Computed values

- lead selenide [Cmcm]: DFT-LDA computed min. direct gap 0.617 eV; vs observed: PbSe (rocksalt, Fm-3m): smallest direct gap 0.29 eV (300 K)
- YAlSc4N6 [Cm]: DFT (PBE) average distance from Y to its 6 nearest neighbors 2.347 Å, average distance from Al to its 6 nearest neighbors 2.182 Å
- VNiF(11-20) [R3m], thickness t = 3.9 Å: DFT (PBE) γ_surf 1.26 J/m^2
- ordered In0.75Ga0.25Se0.75S0.25 [Pm]: PBE+D3(BJ) effective mass of electrons 0.08 m₀
- Ba2ZrRuO6 [P4/mmm]: WC (remark: doubtful: it includes the strain energy of another functional's geometry) formation energy from the elements -2.78 eV per atom
- ordered Ge0.5Si4.5C [P1]: r2SCAN meta-GGA unit cell dimension a 3.589 Å, unit cell dimension b 6.287 Å, lattice parameter c 9.518 Å
- ordered W0.5Mo0.5O3 [Pmc2_1], two-dimensional crystal, 1 ML: r2SCAN meta-GGA computed energy gap 1.47 eV
- B3N2P [R32], O_{N} center (site 2 of 2), site fraction 1/12: SevenNet-l3i5+D3(BJ) (machine-learned potential) substitutional energy -0.61 eV
- La4CuPtO8 [Cmmm]: DFT (PBE) computed energy gap 0.00 eV
- CuPt-ordered Ga2AsSb [R3m], neutral As vacancy, 28-atom cell, from the pure elements: PBE+D3 (remark: doubtful: it includes the strain energy of another functional's geometry) ΔEf 2.14 eV
- WMoS4, neutral Mo vacancy in a sheet, 36-atom cell: HSE06 hybrid DFT (remark: doubtful) computed widest band gap in the vicinity of the Fermi level 0.692 eV
- SrCu2Ga [R-3m]: r2SCAN meta-GGA unit cell dimension a 4.247 Å, lattice parameter c 15.95 Å; vs observed: a = 4.271, c = 15.925 Å (diffraction)